MgCd3Te3Se (R3m) by MACE-MPA-0+D3(BJ) (machine-learned potential) -> ΔE$_f$ -0.52 eV atom⁻¹
barium manganese oxide (Ba$_2$MnO$_3$) (C2/c, no. 15), La$_{\mathrm{Ba}}$ (site 2 of 2), sublattice concentration 1/8 by DFT-PBEsol (remark: not the ground state) -> net spin magnetization integrated over the cell 19 μB, largest on-site spin moment 3.766 μB
Ti2Te3 (C2/m), (100) surface, 12.0 Å film by DFT-r2SCAN -> surface energy σ 0.12 J/m^2
Ir2CoZn (I-4m2), (100) surface, 9.2 Å film by HSE12s -> theoretical band gap 0.00 eV
SnI2 (C2/m), sheet, 1 layer by MGGAC -> ionization potential (IP) 6.22 eV [expt.: SnI2 (C2/m): ionisation energy 5.64 eV (film, UPS)]
Tl$_2$MgSiSe$_4$ (I$\bar{4}$2m, no. 121) by DFT-PBEsol -> theoretical lowest direct bandgap 0.479 eV
Al$_2$Li$_2$SeTe$_3$ (C2, no. 5) by AM05 -> CBM effective mass 0.35 mₑ
intermetallic Mo$_6$CoIr (Pm$\bar{3}$, no. 200) by PET-OMat-S (machine-learned potential) -> ΔH$_{mix}$ relative to Mo$_3$Ir (Pm$\bar{3}$n) and Mo$_3$Co (Pm$\bar{3}$n) 0.854 meV atom⁻¹
LaNa$_2$SbTe$_2$S$_2$ (P2/m, no. 10) by r2SCAN+D3(BJ)-ATM (remark: doubtful) -> CBM effective mass 0.24 mₑ
AlNb$_2$C MAX phase, W$_{\mathrm{Al}}$, sublattice concentration 1/8 by DFT-PBEsol -> D(E) averaged from about 0.4 eV below to about 0.4 eV above E$_F$ 0.427 states/eV per atom
palladium tin telluride (Pd$_6$Sn$_2$Te) (P$\bar{6}$2m, no. 189), neutral Pd$_{\mathrm{Sn}}$, 27-atom simulation cell by r2SCAN-L -> D(E) averaged from about 0.4 eV below to about 0.4 eV above E$_F$ 0.370 states/eV per atom
BaHg2 (Imma), (110) surface, 8.6 Å film by WC -> workfunction 1.58 eV
Sc$_5$Se$_4$S (I4/m, no. 87), (110) face, 12.0 Å thin film by PET-MAD-S 1.6 (machine-learned potential) -> surface energy σ 0.73 J/m^2
cesium lead arsenide (CsPbAs) (R3m, no. 160) by DFT-PBEsol (remark: doubtful: it relaxed to a cell whose proportions differ from the given one's by over 8%) -> bulk modulus B 22 GPa
Mg$_6$S$_5$Se (C2/m, no. 12), P$_{\mathrm{S}}$ (site 2 of 3), sublattice concentration 1/20 by BEEF-vdW -> net spin magnetization integrated over the cell 0.998 μB, largest on-site spin moment 0.261 μB
cesium lithium tin chloride (CsLiSnCl$_6$) (P312, no. 149), (11$\bar{2}$0) face, 6.5 Å thin film by DFT-r2SCAN -> ionization potential (IP) 7.65 eV
HgCd$_3$S$_2$Se$_2$ (R3m, no. 160), (11$\bar{2}$0) face, 6.3 Å thin film by PET-MAD-S 1.6+D3(BJ) (machine-learned potential) -> surface energy σ 0.50 J/m^2
yttrium cobalt bromide (Y$_6$CoBr$_{10}$) (P$\bar{1}$, no. 2), (010) face, 8.0 Å thin film by GAM -> largest on-site spin moment 0.329 μB
platinum silver oxide (PtAgO$_2$) (P2/m, no. 10), (001) face, 8.4 Å thin film by r2SCAN+SOC -> workfunction 5.68 eV
hafnium vanadium nitride (Hf$_3$VN$_4$) (Pm$\bar{3}$m, no. 221) by DFT (LDA) (remark: not the ground state) -> magnetization M 0.20 Bohr magnetons per atom
Nb$_3$TaAs$_2$P$_2$ (C2, no. 5), S$_{\mathrm{As}}$ (site 2 of 2), sublattice concentration 1/8 by DFT-HSE06 -> D(E) averaged from about 0.4 eV below to about 0.4 eV above E$_F$ 0.214 states/eV per atom
Ga$_4$InBP$_6$ (P3m1, no. 156), neutral Ga$_{\mathrm{In}}$, pure-element reservoirs, 48-atom supercell by DFT-HSE06 (remark: doubtful: it includes the strain energy of another functional's geometry) -> ΔE$_f$ -0.80 eV
ScTiSnN (P63mc) by MACE-MPA-0 (machine-learned potential) -> ΔE$_f$ -1.22 eV atom⁻¹
Ca2Ni4AlSi3 (C222), Ge substituting for Si (4-fold site), 1 in 9 by r2SCAN+SOC -> D(E) averaged from about 0.4 eV below to about 0.4 eV above E$_F$ 0.600 states/eV per atom
In$_4$AlNAs$_3$Sb (Cm, no. 8) by DFT-r2SCAN -> average nearest-neighbor distance for aluminum atoms 2.191 Å, average nearest-neighbor distance for indium atoms 2.408 Å
intermetallic WMoCr (P3m1, no. 156) by PET-OMat-S (machine-learned potential) -> atomic volume 14.6 Å³ per atom
cesium tin mercury bromide (Cs$_2$SnHgBr$_6$) (Fm$\bar{3}$m, no. 225), neutral Sn$_{\mathrm{i}}$, 40-atom simulation cell by HSE06+SOC (remark: doubtful) -> net spin magnetization integrated over the cell 1.991 μB
cesium lithium rhodium chloride (Cs$_2$LiRhCl$_6$) (P$\bar{3}$m1, no. 164), neutral Li$_{\mathrm{Cl}}$, 30-atom simulation cell by DFT-PBEsol (remark: doubtful) -> theoretical maximum gap around the Fermi energy 1.032 eV
intermetallic NbCo$_4$Ag (F$\bar{4}$3m, no. 216), neutral v$_{\mathrm{Ag}}$, 24-atom simulation cell by DFT-r2SCAN -> average nearest-neighbor outward relaxation at the defect site -0.032 Å, maximum atomic displacement in the host lattice 0.052 Å
Ca3Sn (P63/m), neutral Ca vacancy, 24-atom cell by DFT-HSE06 -> D(E) averaged from about 0.4 eV below to about 0.4 eV above E$_F$ 0.257 states/eV per atom
Mo$_2$Na$_8$N$_4$S$_3$O (P1, no. 1) by DFT-HSE06 -> average nearest-neighbor distance for sulfur atoms 2.350 Å
calcium nickel oxide (CaNi$_4$O$_8$) (R$\bar{3}$m, no. 166), P$_{\mathrm{O}}$ (site 1 of 2), sublattice concentration 1/16 by DFT-r2SCAN -> net spin magnetization integrated over the cell 3.006 μB, largest on-site spin moment 1.634 μB